First-principles data

With HSE, we obtain for delafossite LaCuO2 (space group R-3m) a theoretical bandgap energy of 3.87 eV. With r²SCAN, we obtain for KAl2F7 (space group I4/mmm) a density of 3.56 g/cc, an E_hull (compound itself excluded from the hull) of 222 meV per atom and an E_coh of 4.94 eV per atom. Calculations on Cu2MgMn3O8 (copper magnesium manganese oxide) (space group R-3m) with r²SCAN+rVV10 yield a density of 5.30 g/cc, an E_hull (compound itself excluded from the hull) of 16 meV per atom and an E_coh of 5.00 eV per atom. Calculations on Cu2OF2 (space group Fddd) with GGA-PBEsol yield a bandwidth W of the frontier d states of 1.54 eV, a dominant hopping parameter t for the frontier d bands of 0.167 eV and a frontier d-level spread of 0.00 eV. With r²SCAN, we obtain for GdCoSi2 (gadolinium cobalt silicide) (space group Cmcm) a cell volume per atom of 16.3 Å³ per atom. With GGA-PBEsol, we obtain for NdCuGa3 intermetallic (space group I4mm) (remark: 4f moments left out) a net magnetization of 0.00 μB/atom. Calculations on LaGdO3 (lanthanum gadolinium oxide) (space group P-3m1) with r²SCAN yield a density of 7.46 g/cc and an E_coh of 6.96 eV per atom. With r²SCAN+rVV10, we obtain for Ca3Cr2O4Br2 (space group I4/mmm) a net magnetization of 0.00 μB/atom. Calculations on K2LiRhCl6 (potassium lithium rhodium chloride) (space group Fm-3m) with HSE yield a theoretical bandgap energy of 2.89 eV. With r²SCAN+rVV10, we obtain for AuI2Cl (space group Cm) a net magnetization of 0.00 μB/atom. In the lab, MnO2 (rutile, P42/mnm) shows an ordered moment of 2.34 μB (for Mn, neutron scattering). Calculations on MnO2 (manganese oxide) (space group P-31m) with r²SCAN yield a max. atomic moment of 2.41 μB, a spontaneous magnetization of 0.00 T and an energetic preference for ferromagnetism over the lowest-lying alternative ordering of -66.9 meV per magnetic atom. Calculations on Cs2RbMnF6 (cesium rubidium manganese fluoride) (space group P4/mnc) with GGA-PBE yield a ΔEf of -2.70 eV per atom.